{"compound": "CaHgF4", "space_group": "Cmmm", "method": "SevenNet-l3i5 (machine-learned potential)", "atomic volume [Å³/atom]": 17.1}
{"compound": "monoclinic Mo2SiGe3", "space_group": "Pm, monoclinic", "system": "external pressure of 15 GPa", "method": "PW91", "density of electronic states g(E) within roughly 0.4 eV on either side of the Fermi level [states/eV per atom]": 0.127}
{"compound": "orthorhombic CdVO3", "space_group": "Cmcm, orthorhombic", "system": "relaxed from Cmc2_1", "method": "MACE-MPA-0 (machine-learned potential)", "atomic volume [Å³/atom]": 17.0, "lab value": "CdVO3 (Pnma): volume 13.39 Å³/atom (diffraction)"}
{"compound": "monoclinic Sb3GaP4", "space_group": "Cm, monoclinic", "system": "constrained to the In3GaP4 lattice", "method": "PBEsol", "density of electronic states g(E) within roughly 0.2 eV on either side of the Fermi level [states/eV per atom]": 0.411}
{"compound": "MoSSe", "system": "sheet", "method": "LDA", "remark": "doubtful", "electron affinity χ [eV]": 4.49}
{"compound": "rock-salt zirconium carbide", "space_group": "Fm-3m, cubic", "method": "SCAN", "atomic volume [Å³/atom]": 13.0, "lab value": "volume 12.98 Å³/atom (298 K, diffraction)"}
{"compound": "Ge4SSe2Te", "space_group": "Pm", "system": "+0.5% uniaxial strain along [010]", "method": "rev-vdW-DF2", "atomic volume [Å³/atom]": 24.2}
{"compound": "BiSbTe2Se", "system": "two-dimensional (2D) nanosheet", "method": "PBE", "calculated min. direct gap [eV]": 1.034}